Simulation summary

Q: What does DFT-PBE give for As4GeMgSi2 in #82?
A: The volume per atom is 24.3 A^3/atom.

Q: What does DFT-PBEsol give for Co6Ni5Ru3 in #156?
A: The volume per atom is 11.2 A^3/atom.

Q: What does DFT-PBEsol give for Ga3N6Sc2Y in #156 (at 3 gigapascals)?
A: The volume per atom is 10.7 A^3/atom.

Task: estimate the LAK result for LiZr2NiIn in Cmmm (+1% biaxial strain in the (001) plane).
Answer: volume per atom 19.3 A^3/atom

Q: What does DFT-PBE give for HfRe2Si2Zr in #38?
A: The volume per atom is 16.0 A^3/atom.

Q: What does Stillinger-Weber (force field) give for ordered CdS0.5Se0.5 in #156 (under uniaxial strain of -0.75% in the [0001] direction)?
A: The volume per atom is 26.1 A^3/atom.

Q: What does PET-OMat-S (machine-learned potential) give for GePt6Si2 in #174?
A: The volume per atom is 15.2 A^3/atom.

Task: estimate the DFT-PBEsol result for BST50 in #44.
Answer: volume per atom 12.3 A^3/atom

Task: estimate the PET-OMat-S (machine-learned potential) result for ordered Sn0.125Si0.875 in #160.
Answer: volume per atom 22.1 A^3/atom

Q: What does DFT-PBE give for Sc3Ta3Bi2 in Amm2 (at 2 GPa)?
A: The volume per atom is 20.9 A^3/atom.

Task: estimate the DFT-PBEsol result for Co3Ge2SiTi3 in #174 ((0001) biaxial strain, ε = +2%).
Answer: volume per atom 13.3 A^3/atom

Task: estimate the DFT-PBEsol result for B2 PtAl in Pm-3m.
Answer: volume per atom 14.3 A^3/atom

Task: estimate the GFN1-xTB (tight binding) result for C5Ge3 in #215.
Answer: volume per atom 10.4 A^3/atom

Q: What does DFT-PBE give for silicon dioxide in #5 ((001) biaxial strain, ε = +1%)?
A: The volume per atom is 17.7 A^3/atom.
Experiment gives unstrained SiO2 (P3221) a volume of 12.55 Å³/atom (diffraction).

Q: What does MACE-MPA-0 (machine-learned potential) give for NiAl2 in Fm-3m?
A: The volume per atom is 15.2 A^3/atom.

Q: What does DFT-PBE give for VCo2NiSi2 in Pmn21 (at 2 GPa)?
A: The volume per atom is 11.6 A^3/atom.